Rb2CoF4 (I4/mmm), (100) surface, ending in Rb2CoF4 over Rb2CoF4, from the bulk band edges | HSE06 | E_vac − E_CBM 0.3 eV
HfTi2Pt4Sb4(101) surface (I-42m), top layer half a plane of Sb, then Pt, from the bulk band edges | r2SCAN | E_vac − E_CBM 3.9 eV
Ca2Al(SO4)2ClF2·4H2O (I4/m), (100) surface, ending in 2 H (out of O2H2) over O, 2 O (out of O2H2) and 2 H, from the bulk band edges | HSE06 | E_vac − E_CBM 1.1 eV
C20H26O16Zn2(1-10) surface (P-1), top layer HO (out of CH3O2), then H3O, from the bulk band edges | HSE06 | E_vac − E_CBM 2.5 eV
SrPdF4(112) surface (I4/mcm), top layer F, then 2 F, from the bulk band edges | HSE06 | E_vac − E_CBM 3.5 eV
thortveitite-type Zn2V2O7(110) surface, top layer O, then O and Zn, from the bulk band edges | HSE06 | E_vac − E_CBM 4.7 eV
Nb3Se5Cl7(001) surface (P2_1/m), top layer Se, then Nb, 2 Cl, 2 Cl and Cl, from the bulk band edges | HSE06 | E_vac − E_CBM 4.5 eV
Al2SbAs(001) surface (P-4m2), top layer half a plane of Al, then Sb, from the bulk band edges | HSE06 | E_vac − E_CBM 4.1 eV
Cu2Ga2Te3Se(001) surface (C2), top layer Te, then Ga, from the bulk band edges | HSE06 | E_vac − E_CBM 3.9 eV
marcasite-type RuP2(010) surface (Pnnm), top layer P, then Ru, from the bulk band edges | HSE06 | E_vac − E_CBM 5.1 eV
CaGe4O9(001) surface (C2), top layer O, then GeO2 and Ge, from the bulk band edges | HSE06 | E_vac − E_CBM 4.2 eV
BaTa2O6(010) surface (Pbam), top layer half a plane of Ba, then O, from the bulk band edges | HSE06 | E_vac − E_CBM 2.2 eV
SrIr2P2(10-10) surface (P3_221), top layer P, then Sr, from the bulk band edges | r2SCAN | E_vac − E_CBM 3.0 eV
Sn2S3 (P21/m), (100) surface, ending in S over Sn (out of SnS) and SnS, from the bulk band edges | HSE06 | E_vac − E_CBM 4.5 eV [experiment: Sn2S3 (Pnma): electron affinity 3.56 eV (single crystal, 300 K, XPS and IPES)]
Rb3Ti2Cl9(021) surface (Cmc2_1), top layer Rb, then Cl, from the bulk band edges | r2SCAN+U+rVV10 | E_vac − E_CBM 3.6 eV
La2Si3O9 (C2/m), (11-2) surface, ending in O over O and 2 O, from the bulk band edges | HSE06 | E_vac − E_CBM 1.6 eV
Na4Fe2O5 (P21/c), (10-2) surface, ending in O over Na2FeO, from the bulk band edges | HSE06 | E_vac − E_CBM 1.4 eV
Bi4In2S9(0001) surface (P-3c1), top layer In, then 3 S, from the bulk band edges | HSE06 | E_vac − E_CBM 5.3 eV
Al4C2SeS (I-4), (110) surface, ending in Al over CS, from the bulk band edges | HSE06 | E_vac − E_CBM 3.8 eV
Sr5Bi2O2 (P4/mmm), (102) surface, ending in half a plane of Sr over Sr and Sr, from the bulk band edges | r2SCAN+rVV10 | E_vac − E_CBM 1.2 eV
C12H10Eu2O16 (P-1), (010) surface, ending in O over O and EuH, from the bulk band edges | r2SCAN+rVV10 | E_vac − E_CBM 6.6 eV
gamma-MnS (P63mc), (11-20) surface, ending in MnS over MnS, from the bulk band edges | r2SCAN | E_vac − E_CBM 3.6 eV
rock-salt CaTe(110) surface, top layer CaTe, then CaTe, from the bulk band edges | HSE06 | E_vac − E_CBM 2.7 eV [experiment: CaTe (Fm-3m): electron affinity 3.53 eV (temperature dependence of conductivity and thermionic emission)]
BaSr5Te6(131) surface (C2/m), top layer BaSr5Te6, then BaSr5Te6, from the bulk band edges | HSE06 | E_vac − E_CBM 2.4 eV